First-principles data

crystal	symmetry	system	functional	result	expt.
LiCaCoH6	F-43m	-1% biaxial strain in the (110) plane	hybrid DFT (HSE06)	computed band-gap energy 4.45 eV	-
tetragonal ZnNaRbSe2	I-4m2	-	PET-OMat-S (machine-learned potential)	mean atomic volume 28.2 Å³/atom	-
chalcopyrite CuGaSe2	I-42d	-0.5% biaxial strain in the (100) plane	r2SCAN+D4	mean atomic volume 21.4 Å³/atom	unstrained CuGaSe2 (I-42d): volume = 21.76 Å³/atom (293 K, diffraction)
trigonal Ga2InP3	P3m1	(0001) in-plane biaxial strain of +1.6%	DFT (LDA)	strain energy 5.893 meV atom⁻¹; average in-plane stress (tensile positive) 2.687 GPa	-